| crystal | space group | case | observed | method | remark | result |
|---|---|---|---|---|---|---|
| Sb3AlAs2P2 | Pm, monoclinic | 2 + 2 superlattice | - | MACE-MPA-0 (machine-learned potential) | - | mean atomic volume 25 Å^3/atom |
| Sb2SeTe2 | - | nanosheet, two layers, turned 180°, Se over Sb | - | PBE+D3(BJ) | doubtful | ionisation energy 4.4 eV |
| Fe4CoNiPt2 | Pmmm, orthorhombic | 1 + 1 superlattice | - | PBEsol | doubtful | E_form -0.1 eV atom⁻¹ |
| silicon | - | - | shear modulus 65.97 GPa (298 K, quasi-isotropic), Young's modulus 160 GPa (roughly), C11 165 GPa (cubic, single crystal, 298 K), C12 63.9 GPa (diamond, single crystal, pure), C44 79.6 GPa (cubic, single crystal, 298 K) | SevenNet-0 (machine-learned potential) | - | Hill-averaged shear modulus GH 51.12 GPa; polycrystalline Young's modulus (Hill) 130.7 GPa; elastic stiffness constant C11 154.7 GPa; elastic stiffness constant C12 69.78 GPa; elastic stiffness constant C44 57.89 GPa |